First-principles data

As measured, Co3Ta (Pm-3m) has a = 3.67 Å (diffraction) and a density of 12.25 g/cm³ (α, Cu3Au type, X-ray density, metastable phase, X-ray diffraction). We ran PBEsol on L12 Co3Ta (Pm-3m) and found that its unit-cell edge length a is 3.589 Å, its ρ is 12.85 g cm⁻³, its avg. NN distance r_NN is 2.538 Å and its smallest interatomic separation is 2.538 Å.